formula & space group & system & functional & result & lab value \\
\hline
B2 RuZr & #221 & - & r²SCAN & volume 17 Å³ per atom & volume 17.21 Å³/atom (diffraction) \\
Ag3TiF7 & R3m & -2% uniaxial strain along [11-20] & r2SCAN+rVV10 & volume 13 Å³ per atom & - \\
orthorhombic AgCuFr₂S₄Ti & #21 & uniaxial [010] strain of -1% & HSE06 & calculated smallest direct gap 3.183 eV & - \\
trigonal Pt₃SSe₂Te₃ & #156 & uniaxial [1-100] strain of +2% & r2SCAN+D3(BJ) & mean transverse strain -1.118 % & - \\
cubic Ag₄PdYb & #216 & - & GGA-PBEsol & lowest optical phonon at the zone centre (negative if imaginary) 35.83 cm⁻¹ & - \\
monoclinic AlInO₆Y₂ & #8 & (100) plane strained biaxially by -1% & PET-MAD-S 1.6 (machine-learned potential) & volume 13 Å³ per atom & - \\
tetragonal Ag₄ScZr₃ & #107 & - & MACE-MPA-0 (machine-learned potential) & bulk modulus 97 GPa & - \\
orthorhombic MoNbP₄Ta₂ & #25 & - & MACE-MPA-0 (machine-learned potential) & volume 15 Å³ per atom & - \\